DFT results

tetragonal CdHg$_2$Te$_4$Zn (space group #111), ε = +3% along [001], all other strain components zero by CHGNet 0.3.0 (machine-learned potential) (remark: without LO-TO splitting) → top optical phonon 127 cm-1
tetragonal ordered Sn$_{0.5}$Ge$_{0.5}$S$_2$ (space group #82), uniaxial strain ∥ [100]: +0.8% by GGA-PBEsol → computed smallest direct gap 2.010 eV
Ge4SSe3 (space group P4/mmm) by r²SCAN → volume 21.5 Å³/atom
chalcopyrite ZGP, uniaxial strain ∥ [001]: +1.5% by GGA-PBEsol → volume 19.8 Å³/atom; vs lab value: unstrained ZnGeP2 (I-42d): volume = 20.05 Å³/atom (diffraction)